- GaAl2PAs2 in I-4m2, -1% uniaxial strain along [001]: PBEsol (remark: without LO-TO splitting) top zone-centre optical mode 413 cm⁻¹
- tetragonal titanium monotelluride in #109, cell parameters taken from HfTe: LDA (remark: without LO-TO splitting) top zone-centre optical mode 221 cm⁻¹
- trigonal BaIrRhO6 in #149: PBEsol (remark: without LO-TO splitting) top zone-centre optical mode 679 cm⁻¹
- Pt2InF8 in C2/m: rVV10 (remark: without LO-TO splitting) top zone-centre optical mode 548 cm⁻¹
- rhombohedral AuInSn in #166: r2SCAN (remark: without LO-TO splitting) top zone-centre optical mode 126 cm⁻¹
- Sc3GaN4 in Cmmm, -1% biaxial strain in the (010) plane: PET-OMAD-S (machine-learned potential) (remark: without LO-TO splitting) top zone-centre optical mode 686 cm⁻¹
- hexagonal KAgF2 in #194, biaxial ε∥ = +3%, (11-20) plane: r²SCAN+D3(BJ) (remark: without LO-TO splitting) top zone-centre optical mode 351 cm⁻¹
- trigonal Sn3Ge3Si2 in #156: LDA (remark: without LO-TO splitting) top zone-centre optical mode 445 cm⁻¹
- cubic Cs2NaCdF6 in #225, biaxial ε∥ = +3.6%, (001) plane: PBEsol (remark: without LO-TO splitting) top zone-centre optical mode 420 cm⁻¹
- trigonal AlBP2 in #156: r2SCAN (remark: without LO-TO splitting) top zone-centre optical mode 734 cm⁻¹
- CsZnP in P63/mmc: HSE06 (remark: without LO-TO splitting) top zone-centre optical mode 306 cm⁻¹
- monoclinic Pb2CdO2I2 in #12: r²SCAN+rVV10 (remark: without LO-TO splitting) top zone-centre optical mode 427 cm⁻¹
- orthorhombic In4GaBAs6 in #21: r2SCAN (remark: without LO-TO splitting) top zone-centre optical mode 491 cm⁻¹
- orthorhombic SrCaPb2O6 in #26: r2SCAN (remark: without LO-TO splitting) top zone-centre optical mode 600 cm⁻¹
- monoclinic magnesium pyrovanadate in #12, (100)-plane biaxial strain: -1.5%, cell clamped out of plane: PBEsol (remark: without LO-TO splitting) top zone-centre optical mode 932 cm⁻¹
- Li2GaBTe4 in I-4: MACE-MPA-0 (machine-learned potential) (remark: without LO-TO splitting) top zone-centre optical mode 458 cm⁻¹
- trigonal IrAg2CuAl4 in #156, +0.8% [11-20] uniaxial strain: PET-MAD-S 1.6 (machine-learned potential) (remark: without LO-TO splitting) top zone-centre optical mode 367 cm⁻¹
- monoclinic Ta2Li in #11: r2SCAN (remark: without LO-TO splitting) top zone-centre optical mode 385 cm⁻¹
- cubic NbNi2 in #227: PET-OMat-S (machine-learned potential) (remark: without LO-TO splitting) top zone-centre optical mode 378 cm⁻¹
- half-Heusler TiIrSb, under an applied pressure of 2 GPa: HISS (remark: without LO-TO splitting) top zone-centre optical mode 248 cm⁻¹
- orthorhombic lanthanum tantalate in #36, biaxial ε∥ = -2.4%, (010) plane: r2SCAN (remark: without LO-TO splitting) top zone-centre optical mode 842 cm⁻¹; vs experiment: unstrained LaTaO4 (P21/c): highest zone-centre phonon = 832 cm⁻¹ (polycrystal, 97.5% dense, infrared reflectivity fit)
- monoclinic MgAgGaSe3 in #8: r2SCAN (remark: without LO-TO splitting) top zone-centre optical mode 302 cm⁻¹
- tetragonal Ti4RhPd in #123: PBEsol (remark: without LO-TO splitting) top zone-centre optical mode 326 cm⁻¹
- tetragonal LiSbTe2 in #99: PET-OMat-S (machine-learned potential) (remark: without LO-TO splitting) top zone-centre optical mode 177 cm⁻¹
- orthorhombic TiMo2Sb in #40: PET-OMat-S (machine-learned potential) (remark: without LO-TO splitting) top zone-centre optical mode 276 cm⁻¹
- cubic cobalt mononitride in #216, under an applied pressure of 12 GPa: HSE06 (remark: without LO-TO splitting) top zone-centre optical mode 714 cm⁻¹
- tetragonal Mg4SSe2Te in #115, +1.6% [110] uniaxial strain: r2SCAN (remark: without LO-TO splitting) top zone-centre optical mode 339 cm⁻¹
- tetragonal ZrVAl2 in #139: PET-MAD-S 1.6 (machine-learned potential) (remark: without LO-TO splitting) top zone-centre optical mode 317 cm⁻¹
- triclinic rubidium tribromide in #2, cell parameters taken from KBr3: PET-OMAD-S (machine-learned potential) (remark: without LO-TO splitting) top zone-centre optical mode 174 cm⁻¹
- hexagonal SrAuSb in #187, +0.8% [11-20] uniaxial strain: r2SCAN (remark: without LO-TO splitting) top zone-centre optical mode 148 cm⁻¹
- hexagonal niobium monoxide in #187: MACE-MPA-0 (machine-learned potential) (remark: without LO-TO splitting) top zone-centre optical mode 267 cm⁻¹
- rhombohedral GeSb2Se4 in #166, under an applied pressure of 1.5 GPa: LDA (remark: without LO-TO splitting) top zone-centre optical mode 215 cm⁻¹